First-principles data

According to r2SCAN+rVV10, Rb4Bi5Se10 (space group C2/m) has a ρ of 5.81 g/cm3, an energy relative to competing phases of 43 meV per atom, a cohesive energy E_c of 3.06 eV atom⁻¹ and a DOS at the Fermi level of 0.72 per eV per atom.
According to PBEsol, the cesium gold sulfide CsAuS3 (space group No. 11) has a ρ of 4.98 g/cm3.
At the r2SCAN level, the dysprosium magnesium germanide Dy2Mg3Ge3 (space group No. 194) shows a formation energy of -0.65 eV atom⁻¹.
According to r2SCAN, V4C2N (space group C2/c) has a DOS at the Fermi level of 0.533 per eV per atom.
As measured, GeO2 (amorphous, vitreous) has a density of 3.637 g/cm³ (298 K). As measured, GeO2 (phase not stated) has a cohesive energy of 5.01 eV per atom (heats of formation). At the PBE level, GeO2 (germanium dioxide) (space group No. 217) shows a ρ of 2.80 g/cm3 and a cohesive energy E_c of 4.90 eV atom⁻¹.
At the BEEF-vdW level, Zr2OSe3 (space group No. 164) (compare: mixture) shows a formation energy calculated with the BEEF-vdW functional of -1.829 eV atom⁻¹, a formation energy uncertainty from the BEEF-vdW ensemble of 0.138 eV atom⁻¹, an ensemble error estimate for the energy with respect to the mixture of competing phases of 9 meV per atom and a proportion of ensemble members predicting it to be more stable than the competing-phase mixture of 0.0 %.
At the r2SCAN level, Sc4CF6 (space group No. 137) shows a mean atomic volume of 12.9 Å³ per atom.
Experiment gives CsYSiS4 (orthorhombic) a density of 3.389 g/cm³ (calculated from X-ray cell). According to HSEsol, CsYSiS4 (space group No. 19) has a theoretical minimum direct energy gap of 3.89 eV, a ρ of 3.42 g/cm3 and an energy relative to competing phases of -45 meV per atom.
At the r2SCAN level, the titanium antimonide Ti3Sb (space group No. 194) shows a formation energy of -0.39 eV atom⁻¹.
Measurements on BaO (NaCl type, Fm-3m) find a smallest direct gap of 3.98 eV (single crystal, 2 K, direct gap at X point). According to HSE06, BaO (barium oxide) (space group No. 194) has a theoretical minimum direct energy gap of 3.49 eV.
According to a learned potential, on a structure that the potential relaxed and DFT didn't, the lithium copper silicide LiCuSi (space group No. 194) has a volume of the MLFF-optimized structure without DFT optimization of 12.94 Å³ per atom, an energy of formation ΔE_f from a machine-learned interatomic potential at the geometry optimized with that potential rather than DFT of -0.114 eV atom⁻¹ and an energy relative to competing phases from a machine-learning potential, on a geometry optimized with the potential but not with DFT of 82 meV per atom.
According to PBE, the sodium strontium phosphide NaSrP (space group No. 186) has a mean atomic volume of 25.7 Å³ per atom.
At the PBEsol level, La4I9Br3 (space group No. 6) shows a net magnetic moment μ of 0.00 μB per atom.
Experiment gives NaFeF3 (Pnma) an ordered moment of 4.246 μB (for Fe, 2 K, neutron powder diffraction). At the r2SCAN+U level, perovskite sodium iron trifluoride shows a max. atomic moment of 3.44 μB, a saturation magnetization of 0.00 T and an energy of the lowest non-ferromagnetic order relative to the ferromagnetic state of -25 meV per magnetic atom.
According to r2SCAN, the titanium tantalum vanadium carbide Ti2Ta2VC5 (space group No. 139) has a mean atomic volume of 10.4 Å³ per atom.
According to HSE06, Li2SiTeO6 (space group No. 34) has a theoretical minimum direct energy gap of 4.88 eV.
At the r2SCAN level, the barium nickel germanide Ba2NiGe3 (space group No. 69) shows a ρ of 5.81 g/cm3, an energy relative to competing phases of 38 meV per atom, a cohesive energy E_c of 3.97 eV atom⁻¹ and a DOS at the Fermi level of 0.70 per eV per atom.
At the G0W0@r2SCAN level, the potassium nickel oxide KNiO2 (space group No. 12) (start: r²SCAN) shows a r2SCAN+G0W0 band gap of 1.50 eV, a minimum spin-conserving direct band gap (r2SCAN+G0W0) of 1.65 eV, a spin splitting of the conduction band edge (r2SCAN+G0W0) of 0.00 eV and a valence band edge spin splitting (G0W0 on r2SCAN) of 0.00 eV.
At the r2SCAN level, Li5AgO4 (space group C2/m) shows a mean atomic volume of 9.2 Å³ per atom.
At the r2SCAN+U level, the beryllium manganese aluminum oxide BeMnAl2O6 (space group No. 2) shows a ρ of 4.17 g/cm3 and an energy relative to competing phases of 39 meV per atom.
At the r2SCANh level, Ba2La2MgTi3O12 (space group No. 166) shows a formation energy of -3.50 eV atom⁻¹.
According to r2SCAN, Sr2SbBr (space group No. 166) has a ρ of 4.23 g/cm3 and an energy relative to competing phases of 31 meV per atom.
At the r2SCAN level, MnPO4 (manganese(III) phosphate) (space group No. 63) shows a mean atomic volume of 10.8 Å³ per atom.
According to HSE06, CsBiF4 (space group P-3m1) has a net magnetic moment μ of 0.00 μB per atom.
According to r2SCAN+rVV10, TiClF3 (space group No. 12) has a bulk elastic modulus of 26 GPa.
At the PET-MAD, anharmonic (SCPH), on a structure that the potential relaxed and DFT didn't level, Fr2IBr5 (space group No. 166) (temperature: 300) shows a minimum static SCPH frequency in the supercell at 300 K with a machine-learning interatomic potential of 13 cm-1, a lowest static phonon frequency among unit-cell-doubling modes at 300 K from SCPH using a machine-learning interatomic potential of 13 cm-1, a σ^A (300 K, SCPH, MLIP, incl. zero-point motion) of 0.33, a F_vib(300 K, SCPH, MLIP) of -91.1 meV per atom, a temperature above which the structure is dynamically stable by SCPH with a machine-learning interatomic potential of 0.0 K and a degree of anharmonicity σ at 300 K from SCPH with a machine-learning interatomic potential, neglecting zero-point vibrations of 0.33.
At the r2SCAN+rVV10 level, the cesium silver fluoride Cs2Ag2F5 (space group No. 123) (remark: the magnetic order is undecided) shows a max. atomic moment of 0.11 μB, a saturation magnetization of 0.02 T, an absolute spin polarisation at the Fermi level of 3 % and an energy of the lowest non-ferromagnetic order relative to the ferromagnetic state of 2 meV per magnetic atom.
According to r2SCAN+U, the strontium iron oxide SrFe2O6 (space group No. 162) has a mean atomic volume of 12.4 Å³ per atom.
In the lab, MnPdSb (C1b, F-43m) shows a saturation moment per atom of 1.32 μB. In the lab, MnPdSb (F-43m) shows an ordered moment of 3.95 μB (for Mn, XMCD sum rules). At the r2SCAN level, the manganese palladium antimonide MnPdSb (space group No. 129) shows a max. atomic moment of 4.19 μB, a saturation magnetization of 0.85 T, an absolute spin polarisation at the Fermi level of 30 % and an energy of the lowest non-ferromagnetic order relative to the ferromagnetic state of 51 meV per magnetic atom.
When GdRh3B (Pm-3m) is measured, the saturation moment per atom is 1.384 μB (cubic perovskite, powder, in a saturating field, SQUID magnetometry). According to PBE, perovskite-type GdRh3B has a net magnetic moment μ of 0.00 μB per atom.
According to r2SCAN+rVV10, ZnICl (space group No. 25) has a ρ of 4.24 g/cm3 and a cohesive energy E_c of 2.49 eV atom⁻¹.
According to r2SCAN+U+rVV10, the manganese indium chloride MnInCl3 (space group No. 221) has a ρ of 3.69 g/cm3 and an energy relative to competing phases of 26 meV per atom.